* rhombohedral WRb3O3F3 (R3), [1-100], [11-20] shear strain component = +3%: DFT (r2SCAN) static ε_r 7.3
* rhombohedral Al4CdAs4Te (R3m): DFT (PBEsol) (remark: doubtful) average high-frequency dielectric constant 9.863, Tr(κ_L)/3 at 300 K 8.252 W/(m·K), phonon thermal conductivity κ_ph in the plane normal to c at 300 K 11.23 W/(m·K), κ_ph ∥ c at 300 K 2.302 W/(m·K), isotopically pure lattice thermal conductivity κ_pure at 300 K, averaged over x, y and z 8.276 W/(m·K), zero-frequency electronic refractive index (directional average) 3.141
* hexagonal Rh3LuB2 (P6/mmm): hybrid DFT (HSE06) calculated VBM–CBM gap 0.00 eV
* cubic sodium tetrathiotantalate (P-43m): SOGGA average volume per atom 40.4 Å^3/atom
* rhombohedral NiTiSi4 (R-3m): DFT (PBEsol) heat of formation -0.43 eV atom⁻¹
* tetragonal Tl2ZnCl2 (I4/mmm): PET-MAD-S 1.6 (machine-learned potential) (remark: without LO-TO splitting) top zone-centre optical mode 142 1/cm
* gamma-MoC (P-6m2), +2% biaxial strain in the (0001) plane: hybrid DFT (HSE06) D(E) averaged from about 0.2 eV below to about 0.2 eV above E_F 0.166 states/eV per atom, average v_F 6.225 10⁵ m/s, E_strained − E_unstrained 21.69 meV per atom, mean in-plane normal stress in the tension-positive convention 16.28 GPa
* MgCu2GeSe4 (I-42m), -1.5% uniaxial strain along [001]: DFT (PBEsol) min. optical phonon freq. at Γ (imag. as negative) 50.20 1/cm
* trigonal TlCsTe (P3m1): MS2 heat of formation -0.63 eV atom⁻¹
* LaOsSi3 (I4mm): DFT (r2SCAN) average volume per atom 18.4 Å^3/atom
* rhombohedral ZnCd3Te4 (R3m): DFT (PBEsol) (remark: without LO-TO splitting) top zone-centre optical mode 182 1/cm
* TiCo2In (Fm-3m), on the lattice of HfCo2In: OFR2 D(E) averaged from about 0.2 eV below to about 0.2 eV above E_F 0.454 states/eV per atom, average v_F 3.668 10⁵ m/s, spin polarization P close to the Fermi level 50.18 %, maximum local spin moment 0.846 μB
* trigonal BiYO2S (P3m1): PET-OMAD-S (machine-learned potential) elastic constant C44 65.75 GPa, VRH Poisson's ratio 0.304, aggregate compressional wave velocity V_P 5.025 km s⁻¹, transverse wave speed c_T in a polycrystalline solid 2.665 km s⁻¹, θ_D^el 344.4 K
* tetragonal AgAuSc (I4mm), ε = +2% along [110], all other strain components zero: WC D(E) averaged from about 0.2 eV below to about 0.2 eV above E_F 0.389 states/eV per atom, average v_F 5.335 10⁵ m/s
* Sr2CaSe3 (P-3m1): OFR2 heat of formation -2.18 eV atom⁻¹
* CaZn2SeO6 (R-3), on the lattice of CaZn2TeO6: r²SCAN+D3(BJ) (remark: without LO-TO splitting) top zone-centre optical mode 679 1/cm
* orthorhombic Zn3Se2Te (Imm2), (001) plane strained biaxially by +1.5%: LC-ωPBE calculated VBM–CBM gap 6.58 eV
* rhombohedral CdZn3C4N8 (R-3m): DFT (PBEsol) average volume per atom 11.1 Å^3/atom
* monoclinic Bi3AuFe (P21/m): hybrid DFT (HSE06) spin polarization P close to the Fermi level 6.62 %, maximum local spin moment 3.022 μB
* monoclinic NbTlOBr4 (C2), [010], [100] shear strain component = +1.8%: r²SCAN+rVV10 E_strained − E_unstrained 0.327 meV per atom, τ_shear 0.215 GPa
* trigonal SnZrS2Te2 (P3m1), ε = +1.5% along [11-20], all other strain components zero: r²SCAN+D3(BJ) min. optical phonon freq. at Γ (imag. as negative) 20.68 1/cm
* orthorhombic B3NP2 (Imm2), uniaxially strained by +2.4% along [001]: GW (G0W0@HSE06) calculated VBM–CBM gap 1.92 eV
* tetragonal SnMgAg (I4mm), in the AgInSn lattice: r²SCAN+SOC D(E) averaged from about 0.2 eV below to about 0.2 eV above E_F 0.358 states/eV per atom
* cubic Cu3Ni (Pm-3m): DFT (PBEsol) heat of formation 0.01 eV atom⁻¹
* AuCd-type IrMo, (001)-plane biaxial strain: +2%, cell clamped out of plane: vdW-DF2 (remark: doubtful: differences from other cells or methods may come from unequal k-meshes, smearings or other settings) min. optical phonon freq. at Γ (imag. as negative) 28.70 1/cm
* tetragonal Nb4N5 (I4/m), (001) plane strained biaxially by +0.8%: HSEsol D(E) averaged from about 0.2 eV below to about 0.2 eV above E_F 0.159 states/eV per atom, E_strained − E_unstrained 2.859 meV per atom, mean in-plane normal stress in the tension-positive convention 5.136 GPa
* CdSnBi2 (I-42d): PET-OMAD-S (machine-learned potential) average volume per atom 37.4 Å^3/atom
* ScGa2N3 (Immm): hybrid DFT (HSE06) calculated VBM–CBM gap 2.88 eV
* Mg4GeSe3S2 (Cm): DFT (PBEsol) aggregate compressional wave velocity V_P 5.662 km s⁻¹, transverse wave speed c_T in a polycrystalline solid 3.337 km s⁻¹, θ_D^el 408.9 K
* tetragonal GePb2C2Sn (I-4m2): DFT (PBEsol) D(E) averaged from about 0.2 eV below to about 0.2 eV above E_F 0.432 states/eV per atom
* Rb2InBr5 (P4/mmm): hybrid DFT (HSE06) heat of formation -1.49 eV atom⁻¹
* hexagonal titanium ditelluride (P63mc): hybrid DFT (HSE06) calculated VBM–CBM gap 0.00 eV; vs lab value: TiTe2 (P-3m1): band gap = 0 eV (metallic, no gap)